Formula & Space group & System & Functional & Remark & Result & expt. \\
\hline
Be3ZnO4 & Amm2 & +2.25% uniaxial strain along [010], other dimensions held & MACE-MPA-0 (machine-learned potential) & - & minimum optical phonon frequency ω_min at the Γ point (imaginary modes negative) 114.6 1/cm & - \\
Cu₂Mg & Fd3̄m, no. 227 & - & vdW-DF & - & atomic volume 15.1 Å³/atom & volume = 14.42 Å³/atom (diffraction) \\
GaInTe₂ & - & freestanding sheet & r²SCAN & - & minimum optical phonon frequency ω_min at the Γ point (imaginary modes negative) 36.07 1/cm & - \\
Co₂Sn₂Th & P4/nmm, no. 129 & spin-restricted & PBEsol & - & DOS within ~0.2 eV of EF 1.093 states/eV per atom; energy difference ΔE relative to the calculation started from ferromagnetic (FM) order 20.71 meV per Co atom & - \\
AlGaO₃ & R3m, no. 160 & - & SevenNet-0 (machine-learned potential) & - & stiffness matrix element C44 99.62 GPa; Poisson's ratio (Voigt–Reuss–Hill average) 0.307; polycrystalline P-wave velocity 7.828 km/s; transverse elastic wave velocity in the polycrystal 4.134 km/s; ΘD (elastic) 641.5 K & - \\
germanium ditelluride (GeTe₂) & P4₂/nmc, no. 137 & - & PBE+D3 & - & calculated bandgap energy 0.00 eV & GeTe2 (phase not stated): optical gap = 0.82 eV (film, annealed at 100 °C, partly crystallised, Tauc plot) \\
barium chloride (BaCl₂) & Fm3̄m, no. 225 & at the lattice parameters of SrCl₂ & SevenNet-0 (machine-learned potential) & - & Voigt–Reuss–Hill shear modulus 12.75 GPa; E_Hill 35.69 GPa; stiffness matrix element C11 81.49 GPa; stiffness matrix element C12 48.24 GPa; stiffness matrix element C44 10.66 GPa; Poisson's ratio (Voigt–Reuss–Hill average) 0.400 & - \\
GeSe₄Te & Cmmm, no. 65 & under 1.5 GPa & MS2 & - & DOS within ~0.2 eV of EF 0.481 states/eV per atom & - \\
ZnSnS2 & R-3m & - & WC & without LO-TO splitting & maximum zone-center phonon frequency (no LO-TO splitting) 266 1/cm & - \\
Li2BiPF12 & P-1 & - & PET-MAD-S 1.6 (machine-learned potential) & - & minimum optical phonon frequency ω_min at the Γ point (imaginary modes negative) 68.93 1/cm & - \\
MoSe₄Sn & P3m1, no. 156 & at the lattice parameters of SnMoS₄ & vdW-DF-C09 & doubtful & DOS within ~0.2 eV of EF 0.194 states/eV per atom & - \\
AlBe₃Bi₂P & P6̄m2, no. 187 & - & PET-MAD-S 1.6 (machine-learned potential) & without LO-TO splitting & maximum zone-center phonon frequency (no LO-TO splitting) 584 1/cm & - \\
TaVSe5 & I4mm & at 3 GPa & PBE & - & DOS within ~0.2 eV of EF 0.639 states/eV per atom & - \\
GeO₄Sn & Cmmm, no. 65 & - & LAK & - & calculated bandgap energy 2.00 eV & - \\
CaCo₁₀Zr & P6/mmm, no. 191 & - & rev-vdW-DF2 & - & net magnetic moment μ 1.12 μ_B/atom & - \\
E-phase NiSiTi & - & ε_[010] = -1.5%, uniaxial & PBE & - & lattice parameter a 6.191 Å; lattice constant b 3.609 Å; c-axis lattice parameter 7.062 Å; ρ 5.669 g/cc; average nearest-neighbor distance 2.391 Å; shortest bond length from Si to its first coordination sphere 2.298 Å & NiSiTi (Pnma): a = 6.139 Å (powder, Guinier X-ray diffraction, on the paper's own axes) \\
VFe & Pm-3m & -1.5% biaxial strain in the (001) plane, other dimensions held & LDA & - & DOS within ~0.2 eV of EF 1.511 states/eV per atom; average Fermi velocity 2.585 10⁵ m/s; spin polarization around the Fermi energy 56.06 %; max. atomic spin moment ms 0.674 μB & unstrained VFe (Pm-3m): ordered moment = 0.9 μB (for Fe, ordered alloy, sublattice average, slight atomic disorder, neutron diffraction) \\
AlInSb₂ & P3m1, no. 156 & ε_[112̄0] = +0.75%, uniaxial & r²SCAN & - & atomic volume 32.4 Å³/atom & - \\
BiSbSeTe₂ & - & freestanding sheet & LDA & doubtful & E_vac − E_VBM 5.44 eV & - \\
AlGaSb₂ & P3m1, no. 156 & - & PBEsol & doubtful: the gap is so narrow that the bands may be crossed or inverted & calculated bandgap energy 0.14 eV & - \\
InN & P-6m2 & - & rev-vdW-DF2 & doubtful & DOS within ~0.2 eV of EF 0.211 states/eV per atom & - \\
zinc(II) selenide (ZnSe) & - & (001) biaxial strain, ε = -3% & MACE-MPA-0 (machine-learned potential) & - & atomic volume 23.1 Å³/atom & unstrained ZnSe (F-43m): volume = 22.55 Å³/atom (diffraction) \\
B2 AlNi & - & - & PBE & - & ρ 5.877 g/cc; average nearest-neighbor distance 2.505 Å; lattice parameter a 2.893 Å; avg. NN distance at the Al site (8 neighbors) 2.505 Å & density = 5.86 g/cm³, a = 2.882 Å (B2) \\
InSbSeTe₂ & Imm2, no. 44 & - & SCAN & doubtful: it includes the strain energy of another functional's geometry & enthalpy of formation -0.15 eV atom⁻¹ & - \\